Computed values

NaZnSb [P4/nmm] by DFT (PBEsol) => cell length a 4.397 angstrom, unit-cell edge length c 7.399 angstrom, theoretical density 4.880 g/cm³, average nearest-neighbour interatomic distance 2.903 angstrom [experiment: a = 4.42, c = 7.478 Å (tetragonal PbClF (Cu2Sb) type, single crystal, 173 K, single-crystal X-ray diffraction)]